1. AlGaSe$_{2}$ (P$\bar{6}$m2, #187): r2SCAN+D3(BJ) bulk modulus B$_{0}$ 31 GPa
2. Al$_{5}$Pt$_{2}$Ta (I4/mmm, #139), lattice fixed to that of TaNi$_{2}$Al$_{5}$: AM05 density of states within about 0.2 eV of the Fermi energy 0.388 states/eV per atom
3. InBr (Cmcm), -3% biaxial strain in the (010) plane: PBEsol lattice parameter a 4.333 Å, b lattice parameter 12.33 Å, cell parameter along the c axis 4.345 Å, mass density 5.571 g/cm^3, ⟨d$_{NN}$⟩ 3.026 Å, minimum first-shell coordination distance d$_{min}$ of Br 3.026 Å [experiment: InBr (Cmcm): a = 4.46, b = 12.39, c = 4.73 Å (diffraction, on the paper's own axes); unstrained InBr (orthorhombic, Cmcm): density 4.96 g/cm³ (298 K)]
4. Ga$_{4}$MoTiV (I$\bar{4}$m2, #119): PET-OMAD-S (machine-learned potential) (remark: without LO-TO splitting) ω$_{max}$(Γ) 308 cm-1
5. Ti2Co3Si (P63/mmc): r2SCAN density of states within about 0.4 eV of the Fermi energy 0.956 states/eV per atom, Hill shear modulus 103.7 GPa, aggregate Young's modulus Y (VRH) 269.0 GPa, elastic modulus C$_{11}$ 419.1 GPa, elastic modulus C$_{12}$ 106.7 GPa, elastic modulus C$_{13}$ 134.8 GPa
6. FePt2 (I41/amd), spins alternating (110) planes: r2SCAN net magnetization 0.00 μB/atom
7. Hf$_{4}$S$_{3}$Se$_{7}$Sn (P3m1, #156): PET-MAD-S 1.6+D3(BJ) (machine-learned potential) elastic modulus C$_{44}$ 8.52 GPa, Poisson's ratio (Hill) 0.249
8. Nb6MoRu (I4/mmm): r2SCAN+rVV10 (remark: doubtful: it includes the strain energy of another functional's geometry) enthalpy of formation -0.18 eV per atom